NdSF (P4/nmm) was studied in DFT-r2SCAN, where its density equals 6.00 g/cm³ and its energy above competing phases equals -55 meV/atom. In experiments on NdSF (P4/nmm), the density is 6.06 g/cm³ (tetragonal PbFCl type, X-ray density).

Within r²SCAN+rVV10, Al3LuSe6 (P-31c, trigonal) is found to have a density of 3.58 g/cm³, an energy above competing phases of 29 meV/atom and a cohesive energy of 4.44 eV/atom.

Within r²SCAN+rVV10, PrBr3 (P63/m, hexagonal) (remark: 4f moments left out) is found to have a magnetic moment of 0.0 μB per atom.

Within G0W0 from r²SCAN, LaNaS2 (R-3m, rhombohedral) is found to have a least direct gap by G0W0 from r2SCAN of 4.06 eV and an excess of the least direct gap over the band gap by G0W0 from r2SCAN of 0.32 eV.

Gd3AgO6 (P-1, triclinic) was studied in r²SCAN+rVV10, where its formation energy equals -2.9 eV per atom.

defect chalcopyrite Ga2CdTe4 was studied in DFT-PBE, where its density equals 5.37 g/cm³, its energy above competing phases equals -17 meV/atom and its cohesive energy equals 2.62 eV/atom. Measurements on it find a density of 5.63 g/cm³ (thiogallate type, directly measured density).

Within DFT-PBE, CrK2Cl4 (Pbam, orthorhombic) is found to have a density of 2.31 g/cm³, an energy above competing phases of 73 meV/atom and a cohesive energy of 3.20 eV/atom.

Within DFT-r2SCAN, ZrRb2F6 (P-3m1, trigonal) is found to have a shear modulus of 15 GPa and a Young's modulus of 37 GPa.

TiFe8Mn2K2O17 (R-3m, rhombohedral) was studied in r²SCAN+U, where its theoretical least direct gap equals 1.71 eV.

Within an optimally tuned hybrid (PBE-based, with a spin-orbit correction), Tl4CsF5 (I-4, tetragonal) is found to have a theoretical excess of the least direct gap over the band gap, by the optimally tuned hybrid of 0.15 eV.

Within DFT-r2SCAN, IrSn3I3 (I4132, cubic) is found to have a volume of 31 Å³ per atom.

GaCuMg (Amm2, orthorhombic) was studied in DFT-r2SCAN, where its magnetic moment equals 0.0 μB per atom.

SnMn2LiN (P4/mmm, tetragonal) was studied in DFT-r2SCAN, where its density equals 6.17 g/cm³, its energy above competing phases equals -4 meV/atom, its cohesive energy equals 3.65 eV/atom and its states at Fermi level equals 0.36 per eV per atom.

HgAg2S2 (P21/c, monoclinic) was studied in r²SCAN+rVV10, where its volume equals 23 Å³ per atom. Measurements on HgAg2S2 (P21/c) find a volume of 20.34 Å³/atom (diffraction).

InFe2KO5 (C2/c, monoclinic) was studied in r²SCAN+U, where its largest atomic moment equals 3.70 μB, its magnetisation equals 0.00 T and its lead of parallel spins over the best other order equals -206 meV per magnetic atom.

BiAgTe2 (R-3m, rhombohedral) was studied in DFT-r2SCAN, where its density equals 8.01 g/cm³, its energy above competing phases equals 22 meV/atom and its cohesive energy equals 2.61 eV/atom. In the lab, BiAgTe2 (phase not stated) shows a density of 8.14 g/cm³ (X-ray density).

CrTiOCl7 (Imm2) was studied in DFT-PBE, where its largest atomic moment equals 1.64 μB, its magnetisation equals 0.03 T and its lead of parallel spins over the best other order equals 0.0 meV per magnetic atom.

TaYSr2O6 (P21/c, monoclinic) was studied in DFT-HSE06, where its magnetic moment equals 0.0 μB per atom.

Within DFT-HSE06, InBiBa2Se5 (Cmc21, orthorhombic) is found to have a theoretical band gap of 1.8 eV. Experiment gives InBiBa2Se5 (Cmc21) a band gap of 1.4 eV.

Within r²SCAN+U, with Eu²⁺ and U = 5 eV, TaEu2K3O6 (C2/m, monoclinic) is found to have a position of the lowest empty 4f level by r2SCAN+U of 12.8 eV and a position of the highest filled 4f level by r2SCAN+U of 2.3 eV.

Within DFT-r2SCAN, Cr4InAgS8 (F-43m, cubic) is found to have a largest atomic moment of 2.78 μB and a magnetisation of 0.52 T.

Within r²SCAN+rVV10, Hg2CsBr5 (I4/mcm, tetragonal) is found to have a magnetic moment of 0.0 μB per atom.

H4P2O3Cl2 (P1, triclinic) was studied in r²SCAN+D3, where its density equals 1.70 g/cm³.

Within DFT-r2SCAN, Co3Fe2Zr (P6/mmm, hexagonal) is found to have a magnetic moment of 1.6 μB per atom.